compound	space group	method	clamped-ion permittivity ε_∞ computed with the r2SCAN functional	expt.
Li3TaTe4	P-43m, no. 215	r2SCAN meta-GGA	4.18	-
2H-silicon carbide	-	r2SCAN meta-GGA	6.59	electronic permittivity = 6.51 (in the basal plane, long-wavelength limit of Cauchy fit to measured indices)
Sc2O3 (scandia)	R-3c, no. 167	r2SCAN meta-GGA	4.39	Sc2O3 (Ia-3): electronic permittivity = 3.96 (square of refractive index)
MgPb4S4Se	I4/m, no. 87	r2SCAN meta-GGA	11.40	-
Cs2TeO3 (cesium tellurite)	P-3, no. 147	r2SCAN meta-GGA	2.80	-
Ge2InP	Cm, no. 8	r2SCAN meta-GGA	13.03	-
ordered Mg0.125Cd0.875Te	F-43m, no. 216	r2SCAN meta-GGA	7.08	-
MoNb2O8	Cm, no. 8	r2SCAN meta-GGA	6.09	-